Calculated properties

In2 S4 Tl1 [#227]
functional: r2SCAN meta-GGA
V/N: 25.3 A^3/atom

La1 Na1 P4 S12 Sn2 [#1]
functional: r2SCAN meta-GGA
V/N: 23.2 A^3/atom

B4 Li1 O10 Sc1 Sr2 [#14]
functional: r2SCAN meta-GGA
V/N: 11.1 A^3/atom
measured: volume 11.08 Å³/atom (diffraction)

Bi2 Cs3 Y1 [#72]
functional: r2SCAN meta-GGA
V/N: 53.5 A^3/atom

In2 Se3 [#7]
functional: r2SCAN meta-GGA
V/N: 27.4 A^3/atom
measured: In2 Se3 (R-3m): volume 27.85 Å³/atom (diffraction)

Ca1 Co2 Ni1 O6 [#62]
functional: r2SCAN+rVV10
V/N: 9.5 A^3/atom

MgBe2O3 [Imm2]
functional: HSEsol
V/N: 8.1 A^3/atom

As1 Ba1 Bi1 F5 Pb1 Tl1 [#31]
functional: rev-vdW-DF2
V/N: 22.1 A^3/atom

Hf2 N3 Sc1 [#71]
functional: DFT (PBEsol)
V/N: 11.3 A^3/atom

Ge1 S4 Sc5 [#87]
functional: r2SCAN meta-GGA
V/N: 18.4 A^3/atom

Ag1 F5 Mg1 [#2]
functional: r2SCAN meta-GGA
V/N: 13.3 A^3/atom

O4 Pb2 Ti1 [#135]
functional: r2SCAN meta-GGA
V/N: 16.2 A^3/atom

F6 In1 Tl1 [#1]
functional: r2SCAN meta-GGA
V/N: 12.6 A^3/atom

Re14 Ru1 W1 [#187]
functional: r2SCAN meta-GGA
V/N: 14.7 A^3/atom

Nb2 O4 V1 [#58]
functional: r2SCAN+U
V/N: 11.5 A^3/atom

Ge1 Ir3 Te1 [#129]
functional: r2SCAN+rVV10
V/N: 19.0 A^3/atom

Ac3AsSe2 [Immm]
functional: r2SCAN+rVV10
V/N: 31.8 A^3/atom

Cd3 Hg1 S4 [#215]
functional: r2SCAN+rVV10
V/N: 25.2 A^3/atom

Bi1 In1 Sn1 [#194]
functional: r2SCAN+rVV10
V/N: 28.7 A^3/atom

Na3Li3Fe2F12 fluoride garnet
functional: r2SCAN meta-GGA
V/N: 11.6 A^3/atom
measured: volume 11.90 Å³/atom (diffraction)

As6 Hf4 Ru7 [#11]
functional: r2SCAN meta-GGA
V/N: 16.5 A^3/atom

Ca3Pr5Zn4 [P4/mmm]
functional: r2SCAN meta-GGA
V/N: 30.7 A^3/atom

Be1 Mg1 S2 [#33]
functional: r2SCAN meta-GGA
V/N: 18.2 A^3/atom

Be1 Ge1 Hf1 [#194]
functional: r2SCAN meta-GGA
V/N: 14.6 A^3/atom